Computed values

GeSnO4 (space group Cmmm); DFT-PBE; enthalpy of formation: -1.58 eV per atom
Fe3Se4 (space group C2/m), no spin; DFT (LDA) (remark: doubtful: it includes the strain energy of another functional's geometry); energy relative to the ferromagnetically initialized state: -40.37 meV per Fe atom
rhombohedral RuCoSi4 (space group No. 166); DFT-PBE; enthalpy of formation: -0.35 eV per atom
fluorite-type CoSi2, (001) plane strained biaxially by -1%; SevenNet-l3i5 (machine-learned potential); atomic volume: 12.8 Å³/atom [lab value: unstrained CoSi2 (Fm-3m): volume = 12.87 Å³/atom (diffraction)]
monoclinic W4S7Se (space group No. 6), [010] axis strained uniaxially by +0.5%; PET-MAD-S 1.6+D3(BJ) (machine-learned potential); atomic volume: 18.4 Å³/atom
trigonal Ga3AlP4 (space group No. 156); SevenNet-l3i5 (machine-learned potential); enthalpy of formation: -0.47 eV per atom
L12 PdCu3 (space group Pm-3m); PW91; minimum optical phonon frequency ω_min at the Γ point (imaginary modes negative): 152.0 cm^-1
tetragonal La2RuCuSb4 (space group No. 115), (100) plane strained biaxially by -0.5%; DFT-PBEsol; DOS within ~0.2 eV of E_F: 0.730 states/eV per atom; largest local magnetic moment (spin contribution): 0.000 μ_B
AuCu3-type LaPd3, (001) plane strained biaxially by -1%; DFT-PBE; minimum optical phonon frequency ω_min at the Γ point (imaginary modes negative): 90.17 cm^-1
tetragonal HfSiO4 (space group No. 119); GW (G₀W₀@PBE); computed band gap: 6.20 eV [lab value: HfSiO4 (amorphous): band gap = 6.0 eV]
orthorhombic TiAl2 (space group No. 65), at the lattice parameters of MoAl2; RPBE; DOS within ~0.2 eV of E_F: 0.539 states/eV per atom
orthorhombic InGa2P3 (space group No. 44), under 4 GPa; DFT-PBEsol; minimum optical phonon frequency ω_min at the Γ point (imaginary modes negative): 70.12 cm^-1; average high-frequency dielectric constant: 10.55; isotropically averaged refractive index n(λ → ∞): 3.248